Simulation summary

Q: What does r2SCAN meta-GGA give for CaF2-type platinum dialuminide (+2.4% (110) biaxial strain)?
A: The electronic density of states near the Fermi level (within about 0.2 eV) is 0.381 states/eV per atom, the Fermi-surface average of vF is 10.13 10⁵ m/s, the directionally averaged bare plasma frequency is 8.049 eV, the direction-averaged resistivity scaling figure of merit (ρ0λ) is 8.300 10⁻¹⁶ Ω m², the strain energy is 9.623 meV atom⁻¹ and the mean in-plane stress σ∥ (positive = tensile) is 3.275 GPa.

Q: What does PBE+D3 give for CuAu-ordered Ga₀.₅Al₀.₅N (space group P4̄m2, No. 115) (-0.5% (001) biaxial strain)?
A: The strain energy is 0.545 meV atom⁻¹ and the mean in-plane stress σ∥ (positive = tensile) is -1.375 GPa.

Q: What does DFT-LDA give for Pd (space group Fm-3m)?
A: The atomic volume is 14.2 A^3/atom.
In the lab, it shows a volume of 14.75 Å³/atom (diffraction).

Q: What does DFT (PBEsol) give for SnK (space group Cmcm, No. 63)?
A: The electronic density of states near the Fermi level (within about 0.2 eV) is 0.462 states/eV per atom, the directionally averaged bare plasma frequency is 2.510 eV and the direction-averaged resistivity scaling figure of merit (ρ0λ) is 37.82 10⁻¹⁶ Ω m².

Q: What does vdW-DF-C09 give for PtHfSi (space group F4̄3m, No. 216)?
A: The lowest zone-centre optic mode frequency (negative when imaginary) is 186.7 cm-1.

Q: What does BLYP give for A15 CoV₃?
A: The calculated E_gap is 0.00 eV.

Q: What does PET-OMAD-S (machine-learned potential) give for C14 Mg₂Sr (space group P6₃/mmc, No. 194)?
A: The atomic volume is 30.4 A^3/atom.
In experiments on it, the volume is 31.40 Å³/atom (diffraction).

Task: estimate the DFT (PBEsol) result for AlWHfC (space group P6̄m2, No. 187).
Answer: room-temperature resistivity 61.2 μΩ·cm

Q: What does r2SCAN meta-GGA give for WIrGe2 (space group Fm-3m)?
A: The room-temperature resistivity is 31.0 μΩ·cm.

Q: What does GFN1-xTB (tight binding) give for RuO₂ (ruthenium oxide) (space group P4₂/mnm, No. 136) (uniaxial strain ∥ [110]: +0.5%)?
A: The atomic volume is 10.6 A^3/atom.
In the lab, unstrained RuO2 (P42/mnm) shows a volume of 10.45 Å³/atom (diffraction).

Q: What does DFT (PBEsol) give for hcp yttrium (+1% (0001) biaxial strain) (remark: without LO-TO splitting)?
A: The maximum zone-center phonon frequency (no LO-TO splitting) is 158 cm-1.

Task: estimate the DFT-LDA result for galena (PbS) (space group Fm-3m) (remark: doubtful).
Answer: average linear thermal expansion coefficient at 300 K 17.76 ppm/°C
When PbS (Fm-3m) is measured, the linear thermal expansion coefficient is 19 10⁻⁶/K (cubic, single crystal).